First-principles data

The (100) surface plane of antiferrodistortive strontium titanate (11.1 Å film) was studied in DFT (PBE), where its E_vac − E_VBM equals 6.18 eV. In the lab, SrTiO3 (cubic perovskite, Pm-3m) shows an ionisation energy of 7.5 eV ((001) face, photoelectron spectroscopy).

Within DFT (PBE), the (010) surface plane of monoclinic Cl5 K3 Rb2 [C2/m, #12] (10.7 Å film) is found to have an E_vac − E_VBM of 5.49 eV.

The (100) surface of TaNb3S8 [Cmmm] (12.7 Å film) was studied in WC, where its density of states N(E) averaged over approximately EF ± 0.2 eV equals 0.553 states/eV per atom.

Within DFT (PBE), the Si_Sb defect (3-fold site) in a sheet of Bi2 S3 Sb2 Se1 Te2 (25% Si) is found to have a total spin magnetic moment of the cell of 1 Bohr magnetons and a maximum local spin moment of 0.145 Bohr magnetons.

Within SevenNet-0+D3(BJ) (machine-learned potential), the Zn_Ga defect (site 1 of 2) in orthorhombic As2 Ga1 In1 [Amm2, #38] (1 in 8) is found to have a substitution energy E_sub of 0.23 eV.

Within DFT (PBEsol), the V_Nb^× defect in rhombohedral C2 Nb1 Si1 [R3m, #160] (28-atom cell) (remark: doubtful) is found to have a density of states N(E) averaged over approximately EF ± 0.4 eV of 0.271 states/eV per atom.

The (10-11) surface plane of hexagonal Co6 Ge6 Zr1 [P6/mmm, #191] (11.5 Å film) was studied in DFT (r2SCAN) (remark: doubtful: it includes the strain energy of another functional's geometry), where its γ_surf equals 1.68 J/m^2.

Within DFT (PBEsol), the Li_i^× defect in orthorhombic S3 Se1 Te2 Zn6 [Pmm2, #25] (24-atom cell, from the pure elements) is found to have an E_f of 0.50 eV.

Within DFT (PBEsol), the Pb_Li defect in ilmenite lithium niobate (1 in 8) is found to have a total spin magnetic moment of the cell of 1 Bohr magnetons and a maximum local spin moment of 0.169 Bohr magnetons.

Within revTPSS, a neutral S vacancy (next to 2 Mo and 1 Nb) in NbWMo2S8 [Pmm2] (24-atom cell) is found to have a density of states N(E) averaged over approximately EF ± 0.4 eV of 0.239 states/eV per atom.

Within PBE0@PBE, the (10-10) surface of PbCdS2 [R-3m] (5.8 Å film) is found to have an E_vac − E_VBM of 5.85 eV.

The (11-20) surface plane of rhombohedral Hg4 Se5 Zn1 [R3m, #160] (4.3 Å film) was studied in r2SCAN+D3(BJ) (remark: doubtful: it includes the strain energy of another functional's geometry), where its γ_surf equals 0.27 J/m^2.